Simulation summary

With optB88-vdW, we obtain for C$_{5}$H$_{9}$NO$_{3}$S (P1, no. 1) (under 3 GPa pressure) a mean atomic volume of 8.0 Å³ per atom. Experimentally, C5H9NO3S (P1) at ambient pressure has a volume of 9.70 Å³/atom (298 K, diffraction).

With PET-OMat-S (machine-learned potential), we obtain for Sc$_{2}$Te$_{3}$ (Fddd, no. 70) a mean atomic volume of 30.4 Å³ per atom. Measurements on it find a volume of 29.41 Å³/atom (298 K, diffraction).

Calculations on delafossite CuAlO2 (R-3m) (-1% uniaxial strain along [0001]) with LAK yield a mean atomic volume of 10.1 Å³ per atom. As measured, unstrained CuAlO2 (R-3m) has a volume of 10.04 Å³/atom (diffraction).

With PBEsol, we obtain for In$_{3}$Ga$_{2}$BAs$_{6}$ (P3m1, no. 156) a mean atomic volume of 23.9 Å³ per atom.

Calculations on LaZnGe (P63/mmc) with OFR2 yield a mean atomic volume of 22.5 Å³ per atom.

With rev-vdW-DF2, we obtain for Pb2HgS2Br2 (C2/m) a mean atomic volume of 30.2 Å³ per atom.

Calculations on Sn$_{6}$Si$_{3}$C (I$\bar{4}$m2, no. 119) (under 2 GPa pressure) with PBEsol yield a mean atomic volume of 25.0 Å³ per atom.

With rev-vdW-DF2, we obtain for BiI (F$\bar{4}$3m, no. 216) a mean atomic volume of 52.4 Å³ per atom. Experimentally, BiI (C2/m) has a volume of 39.31 Å³/atom (diffraction).